Compound  Symmetry  System  Method  Average volume per atom [A^3/atom]  expt.
skutterudite cobalt triarsenide  -  -  r²SCAN  17.2  volume = 17.26 Å³/atom (diffraction)
ordered Hf0.5Zr0.5S2  Pmmn  -  GGA-PBE  20.6  -
lithium metathiogermanate  Cc  -  GGA-PBEsol  19.9  -
GaCuOSe  R3m  -  MACE-MPA-0 (machine-learned potential)  17.1  -
SnIn3  Pmmn  -  GGA-PBEsol  25.9  -
Ti6BSi2  P-62m  under biaxial strain of +1.6% in the (0001) plane  r²SCAN  14.9  unstrained Ti6BSi2 (P-62m): volume = 14.86 Å³/atom (diffraction)
gallium nitride  -  under biaxial strain of +1.2% in the (11-20) plane  r²SCAN  11.6  unstrained GaN (P63mc): volume = 11.52 Å³/atom (diffraction)
Zn3BeO4  I-42m  -  PET-OMat-S (machine-learned potential)  10.8  -